Computed values

r2SCAN+rVV10 predicts that ordered MgS0.6Se0.4 (R3m) has a calculated band gap of 3.27 eV.
HSE06 predicts that 4H-silicon carbide (P63mc) (uniaxial strain ∥ [0001]: +2%) has a calculated band gap of 3.05 eV. Experiment gives unstrained SiC (4H polytype, P63mc) a band gap of 3.26 eV.